Calculated properties

With PET-MAD-S 1.6 (machine-learned potential), we obtain for NbRu5CoAl5 (I-4m2) (at 12 GPa) a cell volume per atom of 12.8 Å^3/atom. Calculations on Ti3MnFe2 (P4/mmm) with TM yield a cell volume per atom of 12.7 Å^3/atom. With HSE06 hybrid DFT, we obtain for Sc₂SbSe (#166) (ε_biax = -3.6% in the (11-20) plane) a cell volume per atom of 21.6 Å^3/atom. Calculations on GaAuK₂F₆ (#12) with DFT (PBEsol) yield a cell volume per atom of 18.6 Å^3/atom. When Cr2B3 (Cmcm) is measured, the volume is 8.10 Å³/atom (diffraction). Calculations on Cr₂B₃ (#63) with PET-OMat-S (machine-learned potential) yield a cell volume per atom of 7.9 Å^3/atom. Experimentally, InSc3N (Pm-3m) has a volume of 17.60 Å³/atom (diffraction). Calculations on inverse perovskite InSc₃N with HSE06 hybrid DFT yield a cell volume per atom of 17.6 Å^3/atom. With DFT-LDA, we obtain for ZnCd₂Se₂Te (#156) a cell volume per atom of 27.0 Å^3/atom. As measured, unstrained ZrS (P4/nmm) has a volume of 19.88 Å³/atom (diffraction). With PET-MAD-S 1.6 (machine-learned potential), we obtain for ZrS (#129) (ε_biax = +1.5% in the (110) plane) a cell volume per atom of 19.1 Å^3/atom. When LiCN (Pnma) is measured, the volume is 17.69 Å³/atom (diffraction). With DFT-LDA, we obtain for LiCN (#59) a cell volume per atom of 10.6 Å^3/atom. In experiments on unstrained ZnS (8-layer polytype, P63mc), the volume is 19.71 Å³/atom (diffraction). With HSE06 hybrid DFT, we obtain for 8H-ZnS (ε_biax = -2.4% in the (11-20) plane) a cell volume per atom of 19.4 Å^3/atom. Calculations on Co3Ag4Cu (P2/m) (+1% biaxial strain in the (001) plane) with DFT (PBEsol) yield a cell volume per atom of 14.0 Å^3/atom. Calculations on HfPb₂O₄ (#139) (at 15 gigapascals) with DFT (PBEsol) yield a cell volume per atom of 14.0 Å^3/atom. With r2SCAN meta-GGA, we obtain for Ga2Al6P6BiSb (Cm) (at 0.5 GPa) a cell volume per atom of 22.6 Å^3/atom. Calculations on IrMo₂O₆ (#164) (at 5 gigapascals) with CHGNet 0.3.0 (machine-learned potential) (remark: not the ground state) yield a cell volume per atom of 10.3 Å^3/atom. With HSE06+D3, we obtain for C3H12AlN (R3m) (remark: doubtful: two programs disagree under rVV10) a cell volume per atom of 9.4 Å^3/atom. Calculations on ordered Rb₀.₅Li₀.₅AgSe (#12) with PET-OMat-S (machine-learned potential) yield a cell volume per atom of 33.6 Å^3/atom. Calculations on La2Co2Ga (R-3m) with DFT-LDA yield a cell volume per atom of 23.2 Å^3/atom. Calculations on Cu₃Ag₂Ru (#156) with r2SCAN meta-GGA yield a cell volume per atom of 14.0 Å^3/atom. In the lab, unstrained AlN (P63mc) shows a volume of 10.43 Å³/atom (diffraction). With HSE06 hybrid DFT, we obtain for AlN (#225) (-1% axial strain in the [110] direction) a cell volume per atom of 8.1 Å^3/atom. With DFT-LDA, we obtain for AlBaO₃ (#221) a cell volume per atom of 11.5 Å^3/atom. Calculations on Ag₃K₂RbC₆ (#12) with DFT (PBEsol) yield a cell volume per atom of 24.4 Å^3/atom. Calculations on LuPd5Al4 (P4/mmm) with r2SCAN+SOC yield a cell volume per atom of 15.2 Å^3/atom. With r2SCAN meta-GGA, we obtain for AuSrAs (#187) a cell volume per atom of 25.0 Å^3/atom. With DFT (PBEsol), we obtain for IrCo₂Mn₃Si₆ (#12) a cell volume per atom of 10.9 Å^3/atom. With PET-OMat-S (machine-learned potential), we obtain for Ag₃RuNb₂ (#194) a cell volume per atom of 17.5 Å^3/atom. Calculations on VZrS₂ (#51) with SevenNet-l3i5 (machine-learned potential) yield a cell volume per atom of 15.8 Å^3/atom. Calculations on BiScPb₂O₆ (#148) with MACE-MPA-0 (machine-learned potential) yield a cell volume per atom of 14.6 Å^3/atom. With r2SCAN0, we obtain for ordered Cs₀.₅Na₂.₅As (#71) a cell volume per atom of 32.9 Å^3/atom. Calculations on Fr₂TeCl₆ (#225) with r2SCAN meta-GGA yield a cell volume per atom of 33.9 Å^3/atom. In experiments on InTaO4 (P2/c), the volume is 11.98 Å³/atom (diffraction). Calculations on wolframite InTaO4 (P2/c) with WC yield a cell volume per atom of 12.2 Å^3/atom. With HSE06 hybrid DFT, we obtain for Li4IrAuIn2 (P-6m2) a cell volume per atom of 18.0 Å^3/atom. Calculations on C₈H₆Te₂ (#14) with HSE06+D3(BJ) yield a cell volume per atom of 13.0 Å^3/atom.